First-principles data

Ag3IrSr4 (R-3m) / HISS (remark: without LO-TO splitting) / highest zone-center phonon 135 cm⁻¹
Bi2SbAsS6Se2 (P1) / HSE06 / formation energy -0.1 eV per atom
MoV11 (Immm), -0.75% axial strain in the [010] direction / PBEsol / calculated band gap 0.0 eV
SrO (P63/mmc), -2% biaxial strain in the (11-20) plane / rigid-ion Morse (force field) / volume 17 Å³ per atom; vs experiment: unstrained SrO (Fm-3m): volume = 14.99 Å³/atom (diffraction)